Computed values

Formula & Symmetry & System & Method & Result & experiment \\
\hline
BeHgS2 & Cm & -0.75% biaxial strain in the (001) plane & r2SCAN & min. optical phonon freq. at Γ (imag. as negative) 20.01 cm^-1; ⟨ε$_∞$⟩ 6.747; mean long-wavelength refractive index 2.598 & - \\
Cd$_2$SnS$_4$ & I$\bar{4}$2m & - & r2SCAN50 & calculated band-gap energy 5.15 eV & - \\
ordered Mg$_{0.5}$Zn$_{1.5}$Ag & P6/mmm & - & HSE06 & density of states within about 0.2 eV of the Fermi energy 0.248 states/eV per atom & - \\
ScPt$_2$Cu & I4/mmm & - & PET-MAD-S 1.6 (machine-learned potential) & E$_{form}$ -0.91 eV per atom & - \\
GaAsO4 & F-43m & - & TM & electron band mass 0.33 m_e & - \\
alpha-lead(II) oxide & - & +1.5% uniaxial strain along [001] & HSE06 & calculated band-gap energy 1.94 eV & unstrained PbO (tetragonal alpha-PbO (litharge), P4/nmm): band gap = 1.8 eV (single crystal, reflectivity) \\
MnAg$_2$AuS$_4$ & I$\bar{4}$2m & -0.5% biaxial strain in the (001) plane & LDA+SOC & density of states within about 0.2 eV of the Fermi energy 0.490 states/eV per atom; maximum spin magnetic moment on a single atom 2.251 μ_B; maximum absolute local orbital moment 0.054 μ_B & - \\
KLi$_2$SbS$_4$ & I$\bar{4}$2m & - & AK13 & electron band mass 1.58 m_e & - \\
SnGe3 & P-4m2 & +1.12% shear strain between [110] and [001] & PET-MAD-S 1.6 (machine-learned potential) & ΔE vs. the undeformed cell 0.371 meV per atom; shear stress 0.402 GPa & - \\
HfCuIn & P6$_3$/mmc & - & MACE-MPA-0 (machine-learned potential) & atomic volume 18.3 A^3/atom & - \\
BiCuO$_4$ & Cmmm & +1% biaxial strain in the (001) plane, other dimensions held & r2SCAN & min. optical phonon freq. at Γ (imag. as negative) 132.2 cm^-1 & - \\
MgScHf & I4mm & - & PET-MAD-S 1.6 (machine-learned potential) & E$_{form}$ 0.03 eV per atom & - \\
CuNbO$_3$ & C2/m & +2.4% biaxial strain in the (001) plane, other dimensions held & PBEsol & min. optical phonon freq. at Γ (imag. as negative) 39.78 cm^-1 & - \\
KRb₃Ag₄Se₄ & #107 & under +5.4% shear between [001] and [110] & optB88-vdW & calculated band-gap energy 0.41 eV & - \\
In4BP5 & R3m & - & r2SCAN & min. optical phonon freq. at Γ (imag. as negative) 40.48 cm^-1 & - \\
Sr$_2$PdPtAs$_2$ & Pc & - & mBEEF & density of states within about 0.4 eV of the Fermi energy 0.417 states/eV per atom; alloy formation enthalpy from the I41md parent compounds SrPtAs and SrPdAs -2.737 meV per atom & - \\